At the r²SCAN level, Au2 Cu3 Pd3 (space group Pmmm, #47) shows a 4d-projected electron count per Pd site in the occupied bands of 9.4, a barycentre of the filled part of the Pd 4d band referenced to the Fermi energy of -2.46 eV, a 3d-projected electron count per Cu site in the occupied bands of 9.8, a barycentre of the filled part of the Cu 3d band referenced to the Fermi energy of -2.22 eV, a 5d-projected electron count per Au site in the occupied bands of 9.7 and a barycentre of the filled part of the Au 5d band referenced to the Fermi energy of -4.50 eV.

At the r²SCAN level, Ir4PtIn5 (space group P4/mmm) shows an average volume of platinum atoms by Bader partitioning of 20.6 Å^3, an average volume of iridium atoms by Bader partitioning of 19.8 Å^3 and an average volume of indium atoms by Bader partitioning of 13.9 Å^3.

At the r²SCAN level, Rh4 Sc3 Ti1 (space group P4/mmm, #123) shows a Drude plasma frequency of 3.73 eV, an rms Fermi velocity ⟨v_F²⟩^(1/2) of 3.63 ×10⁵ m/s, a product of electrical resistivity ρ and carrier mean free path λ of 14.1 ×10⁻¹⁶ Ω m², a minimum unscreened plasma frequency of 3.29 eV, an ω_p,max of 4.48 eV and a best-axis ρλ of 10.6 ×10⁻¹⁶ Ω m².

At the r²SCAN level, Ce5 P4 S1 (space group Immm, #71) shows a Drude plasma frequency of 2.49 eV, an rms Fermi velocity ⟨v_F²⟩^(1/2) of 3.67 ×10⁵ m/s, a product of electrical resistivity ρ and carrier mean free path λ of 36.5 ×10⁻¹⁶ Ω m², a minimum unscreened plasma frequency of 2.29 eV, an ω_p,max of 2.63 eV and a best-axis ρλ of 33.0 ×10⁻¹⁶ Ω m².

According to r²SCAN, As2 La1 Ni2 Zr1 (space group P3̄m1, #164) has a perceptual lightness L* of 71, a CIELAB a* (+ red, − green) of 0.00, a b* of 3 and a C* (CIELAB color) of 3.

At the HSE level, Ag1 Hf4 N3 (space group R3̄m, #166) shows a calculated band-gap energy of 0.00 eV.

According to r2SCAN+rVV10, C₄H₄N₆O₅ (space group P2₁/c, #14) has a volume of 9.3 Å³ per atom. As measured, it has a volume of 9.84 Å³/atom (294 K, diffraction).

At the r²SCAN level, MgRuGe (space group I4mm) shows a reflectance at a wavelength of 450 nm of 52 %, a reflectance at a wavelength of 550 nm of 49 %, a reflectance at a wavelength of 633 nm of 48 % and a reflectance at a wavelength of 650 nm of 49 %.

According to r²SCAN, Cl8 Li5 Sc1 (space group Cmmm, #65) has a r2SCAN band gap without spin-orbit coupling of 4.40 eV.

At the r²SCAN level, Ba3Al2 (space group Cmmm) shows a Drude plasma frequency of 2.23 eV, an rms Fermi velocity ⟨v_F²⟩^(1/2) of 3.26 ×10⁵ m/s, a product of electrical resistivity ρ and carrier mean free path λ of 35.2 ×10⁻¹⁶ Ω m², a minimum unscreened plasma frequency of 1.87 eV, an ω_p,max of 2.63 eV and a best-axis ρλ of 24.4 ×10⁻¹⁶ Ω m².

At the r²SCAN level, Al1 La1 Zn1 (space group C2/m, #12) shows a d_NN(Al–Al) of 2.64 angstrom, a nearest-neighbour Zn–Al distance of 2.69 angstrom and a nearest-neighbour La–Zn distance of 3.14 angstrom.

At the r²SCAN level, Ru1 Zr3 (space group P4/mmm, #123) shows a D(E_F) of 0.87 per eV per atom.